At the HSE06 hybrid DFT level, Nb2Ca3O8 (C2/m) shows a calculated energy gap of 5.67 eV.
According to rev-vdW-DF2, V2Sr3O8 (R-3m) has a formation energy per atom of -3.07 eV per atom.
According to r²SCAN+D3(BJ), SnMg2SiN4 (I-42m) (uniaxially strained by -3% along [100]) has an average volume per atom of 11.9 A^3/atom.
At the PET-OMat-S (machine-learned potential) level, Al2CuLiSe4 (I-42m) shows an average volume per atom of 22.6 A^3/atom.
At the WC level, Sn2GeSiO8 (Cmmm) shows a calculated energy gap of 1.48 eV.
According to PET-OMat-S (machine-learned potential), Sr4AsSbBr2 (P2/m) has an average volume per atom of 36.0 A^3/atom.
At the PBEsol+SOC level, Co3Mo (I4/mmm) shows a DOS near EF (about ±0.4 eV) of 1.152 states/eV per atom, a highest spin moment of any atom of 0.930 Bohr magnetons and a maximum absolute local orbital moment of 0.048 Bohr magnetons.
According to r2SCAN meta-GGA, InAuAg2 (P4/mmm) has a formation energy per atom of -0.11 eV per atom.
According to DFT-LDA, IrRu3 (P63/mmc) has an average volume per atom of 13.2 A^3/atom.
According to AM05, InPdTiLi (F-43m) has a hole effective mass (harmonic mean over directions) of 1.021 m0.
At the r2SCAN meta-GGA level, CaY3Pt4Mg2 (C2) shows an average volume per atom of 21.6 A^3/atom.
At the r2SCAN meta-GGA level, SrHOBr (P63mc) shows a density ρ of 3.801 g/cm³, a mean nearest-neighbour distance of 1.840 Å, a unit-cell edge length a of 4.194 Å, a unit cell dimension c of 10.59 Å and a mean distance d_avg of the 13 nearest atoms from the Br site of 3.313 Å.
According to DD-r²SCANH+SOC, Pb2SrO2I2 (C2/m) (biaxial ε∥ = +2%, (001) plane) has a calculated lowest direct band-gap energy E_dir of 3.827 eV.
According to r2SCAN meta-GGA, Pt3NiSi8 (Pm-3m) has a lowest ω_opt(Γ) (< 0 if imaginary) of 80.69 1/cm.
According to r2SCAN meta-GGA, La2HfZrO7 (Cm) (at 15 GPa) has an average volume per atom of 12.6 A^3/atom.
Experiment gives unstrained Co (P63/mmc) a volume of 11.08 Å³/atom (diffraction). According to PET-OMat-S (machine-learned potential), hcp Co (P63/mmc) (-2% uniaxial strain along [1-100]) has an average volume per atom of 10.7 A^3/atom.
At the evGW@r²SCAN level, In4GaP3As2 (Imm2) shows a calculated lowest direct band-gap energy E_dir of 1.049 eV.
Experimentally, unstrained ZnSe0.5Te0.5 (alloy, F-43m) has a band gap of 2.3 eV. At the TASK level, Zn2SeTe (P-4m2) (uniaxially strained by +0.5% along [001]) shows a calculated lowest direct band-gap energy E_dir of 2.328 eV.
At the HSE06 hybrid DFT level, Al3InP2Sb2 (Cm) shows a minimum first-shell distance around Sb of 2.606 Å and a first-shell Sb bond distance (max.) of 2.754 Å.
According to r²SCAN+rVV10, InBN2 (P-4m2) (biaxial ε∥ = -1.5%, (110) plane) has a calculated lowest direct band-gap energy E_dir of 1.163 eV.
At the PET-OMAD-S (machine-learned potential) level, AlLiSe2 (I-42d) shows an average volume per atom of 22.9 A^3/atom.
At the HSE06 hybrid DFT level, In3Au6Nb2Ta (Cmmm) shows a DOS near EF (about ±0.4 eV) of 0.347 states/eV per atom.
As measured, TiS2 (C2/m) has a volume of 39.12 Å³/atom (diffraction). According to DFT-LDA, TiS2 (P63mc) has an average volume per atom of 17.8 A^3/atom.
According to HSE06 hybrid DFT, HgNaCs2F6 (Fm-3m) (4 GPa) (remark: doubtful: a missing or small moment may come from starting with too little spin, or none) has a calculated energy gap of 0.00 eV.